## Pb1 Te4 Y5 (I4/m)
r²SCAN+rVV10 results
elongation of the equilibrium crystal shape: 1
Wulff shape flatness: 1.001
mean surface energy of the equilibrium morphology: 0.62 J/m2
formation energy of a 5 nm nanoparticle: -1.276 eV atom⁻¹
particle sphericity from the Wulff construction: 0.82

## Ag2 Ge1 Sr1 Te4 (I222)
r²SCAN+rVV10 results
magnetic moment: 0.00 Bohr magnetons per atom

## Ag1 Gd2 Rb1 S4 (Cmcm)
r²SCAN+rVV10 results
crystallographic density Dx: 5.32 g/cm³
energy relative to the most stable decomposition products: 13 meV per atom
cohesive energy Ec: 4.94 eV atom⁻¹

## Ge1 Hf1 Pt2 (Cmcm)
r2SCAN meta-GGA results
magnetic moment: 0.00 Bohr magnetons per atom

## AgCrSe₂ (silver chromium diselenide) (R3m)
r²SCAN+rVV10 results
magnetic moment: 0.00 Bohr magnetons per atom
expt.: saturation moment per atom = 0.7 μB (hexagonal delafossite-type, polar R3m, single crystal, in a saturating field, pulsed-field magnetization)

## ZrS (P4/nmm)
r2SCAN meta-GGA results
crystallographic density Dx: 5.68 g/cm³
energy relative to the most stable decomposition products: 197 meV per atom
cohesive energy Ec: 5.97 eV atom⁻¹
DOS at the Fermi level: 0.67 per eV per atom

## Cu16FeGa15Se24S8 (P1)
r2SCAN meta-GGA results
magnetic moment: 0.00 Bohr magnetons per atom

## Sr8Y3Cu8InNb4O32 (P1)
r2SCAN meta-GGA results
crystallographic density Dx: 5.95 g/cm³
energy relative to the most stable decomposition products: 29 meV per atom
cohesive energy Ec: 5.68 eV atom⁻¹